{"formula": "SnSi5C6", "sg": "P31m", "case": "(10-10) surface, 14.3 Å film", "xc": "HSE", "calculated E_gap [eV]": 2.60}
{"formula": "beryllium zinc oxide Be5ZnO6", "sg": "Cm, No. 8", "xc": "HSE06@PBE", "calculated E_gap [eV]": 6.01}
{"formula": "ordered Ga0.6Al0.4As", "sg": "Imm2, No. 44", "case": "(100) facet, 6.1 Å thick film", "xc": "GGA-PBE", "calculated E_gap [eV]": 0.36, "expt.": "Ga0.6Al0.4As (alloy, F-43m): band gap = 1.92 eV (film, 296 K, band-edge photoluminescence peak energy, composition by AES)"}
{"formula": "4H-GaSe", "xc": "HSE", "calculated E_gap [eV]": 1.67, "expt.": "GaSe (P63mc): band gap = 2.3 eV (film, 3 layers, 77 K, scanning tunnelling spectroscopy)"}
{"formula": "ordered Sn0.5Ge0.5Sb2Te4", "sg": "P2/m, No. 10", "case": "atomically thin sheet, 1 monolayer", "xc": "DFT-LDA", "calculated E_gap [eV]": 0.50}
{"formula": "B2NP", "sg": "P3m1, No. 156", "xc": "GW (G0W0 from PBEsol)", "calculated E_gap [eV]": 1.21}
{"formula": "CuPt-ordered InGaP2", "sg": "R3m", "xc": "HSE06@PBE", "calculated E_gap [eV]": 1.24, "expt.": "band gap = 1.8 eV (CuPt-ordered, 298 K, approximate, spontaneously ordered sample)"}
{"formula": "ordered Si0.5Sn0.5", "sg": "Pmm2, No. 25", "case": "(100) facet, slab thickness 10.7 Å, H-passivated", "xc": "DFT-LDA", "calculated E_gap [eV]": 0.79}
{"formula": "titanium vanadium oxide TiV3O8", "sg": "Immm, No. 71", "xc": "GGA-PBE", "calculated E_gap [eV]": 0.00}
{"formula": "ordered Ge0.75Si0.25", "sg": "P3m1, No. 156", "case": "(11-20) facet, slab thickness 11.8 Å, H-passivated", "xc": "GGA-PBEsol", "calculated E_gap [eV]": 0.85}
{"formula": "RhCuAl4", "sg": "I422", "case": "(100) surface, 6.0 Å film", "xc": "GGA-PBEsol", "calculated E_gap [eV]": 0.00}
{"formula": "ordered InAs0.25P0.75", "sg": "P-43m, No. 215", "xc": "GGA-PBE", "calculated E_gap [eV]": 0.40}